First-principles data

| Formula | Symmetry | Case | Method | Remark | Result | expt. |
|---|---|---|---|---|---|---|
| LiBr | - | sheet, +3.2% biaxial strain in its plane | LAK | without LO-TO splitting | highest optical phonon frequency at Γ 364 1/cm | - |
| SnPt4Se10 | - | two-dimensional structure, +1% biaxial strain in its plane | DFT (PBEsol) | - | ionization energy 5.48 eV | - |
| GaAlP2 | Pmc21 | +2.4% uniaxial strain along [001] | DFT (PBE) | - | average volume per atom 21.2 Å3/atom | - |
| GaAl5P3As3 | P3m1 | -2% biaxial strain in the (0001) plane | DFT (PBEsol) | - | average volume per atom 20.9 Å3/atom | - |
| L12 Au3Ni | Pm-3m | at 6 GPa | EAM (force field) | - | lowest zone-center optical phonon frequency (negative if imaginary) 89.49 1/cm | - |
| Co4NiSi10 | I4/m | - | DFT (PBEsol) | - | mean density of states in a window of roughly ±0.4 eV centred on EF 0.281 states/eV per atom | - |
| wurtzite indium(III) phosphide | P63mc | - | DFT (PBEsol) | - | theoretical band gap 0.66 eV | InP (P63mc): band gap 1.42 eV (nanostructure, 300 K, photoluminescence) |
| B4N3P | P-6m2 | - | revPBE+D3(BJ) | - | reciprocal of the direction-averaged inverse hole effective mass 0.074 mₑ | - |
| SrZnAl2As | P3m1 | - | r2SCAN meta-GGA | - | mass per unit volume 4.045 g/cm³; mean nearest-neighbour (NN) spacing 2.656 Å; unit cell dimension a 4.131 Å; unit-cell edge length c 7.830 Å; avg. NN distance at the Zn site (4 neighbors) 2.499 Å | - |
| TiSi (titanium monosilicide) | Cmmm | +1.5% biaxial strain in the (001) plane | PET-OMAD-S (machine-learned potential) | - | lowest zone-center optical phonon frequency (negative if imaginary) 185.6 1/cm | - |
| W3Ge2Si4 | Fmm2 | +0.8% biaxial strain in the (010) plane | r2SCAN meta-GGA | - | strain energy Es 2.980 meV per atom; average in-plane normal stress (+ tensile, − compressive) 4.295 GPa | - |
| LaLuAl2O6 | I-42m | - | DFT (PBEsol) | - | formation enthalpy -3.34 eV per atom | - |